First-principles data

hexagonal Al3 C1 Zr5(0001) surface (P6_3/mcm, #193)
functional: r²SCAN
work function φ: 3.46 eV

tetragonal Ca1 Ir2 Ti2(001) surface (I4/mmm, #139)
functional: r2SCAN+rVV10
work function φ: 3.12 eV

HgBeTe2 (I-42d), (114) surface
functional: r²SCAN
surface formation energy: 0.36 J/m2

triclinic Al1 Hg1 I4 (P-1, #2)
functional: r2SCAN+rVV10
density ρ: 5.28 g cm⁻³
energy relative to competing phases: -19 meV per atom
cohesive energy per atom: 2.32 eV/atom

orthorhombic CaTiO3 (Pnma, #62)
functional: r2SCANh
atomic volume: 11.1 Å3/atom
measured: volume = 11.17 Å³/atom (diffraction)

C15 SrPt2
functional: r²SCAN
shear modulus: 55 GPa
Young's modulus: 146 GPa

K6MnTe4 (P63mc)
functional: r2SCAN+rVV10
shear modulus: 8 GPa
Young's modulus: 21 GPa

monoclinic Ag2 Hf1 Te3 (C2/m, #12)
functional: a learned potential, quasi-harmonic to first order, on a structure that the potential relaxed and DFT didn't
average linear thermal expansion coefficient at room temperature (machine-learning potential): 14.2 10⁻⁶/K
MLIP-predicted mean CLTE, 300 K to 1000 K: 14.4 10⁻⁶/K
MLIP-predicted mode-averaged Gruneisen parameter at room temperature: 1.19
thermal pressure coefficient at room temperature from a machine-learning potential: 1.77 MPa/K

Ga8AsP7Se32 (I222), (103) surface
functional: r2SCAN+rVV10
surface formation energy: 0.31 J/m2

tetragonal Cd1 Mg2 S4 Zn1 (I-42m, #121)
functional: HSE
calculated smallest valence-to-conduction band separation at the same k-point: 3.47 eV
calculated band gap with SOC: 3.45 eV

rhombohedral Pr1 Te2 Tl1 (R-3m, #166), neutral thallium vacancy, Tl-rich
functional: r2SCAN+rVV10
defect formation enthalpy ΔH_f: 0.85 eV

rhombohedral N4 Sc4 Zr1 (R-3m, #166)
functional: r2SCANh
atomic volume: 13.0 Å3/atom

Rb2ThSi3O9 (P63/m)
functional: r²SCAN
bulk modulus: 55 GPa

cubic Ba3 I3 Sb1 (I4_132, #214)
functional: r2SCAN+rVV10
bulk modulus: 16 GPa

orthorhombic Rh2 Sc1 Si1(021) surface (Cmcm, #63)
functional: r²SCAN
surface formation energy: 1.83 J/m2

trigonal C2 Ga2 Hf1 Nb3(0001) surface (P3m1, #156)
functional: RPA, on RPBE's structures
CO adsorption energy E_ads calculated within the random-phase approximation (RPA): -2.10 eV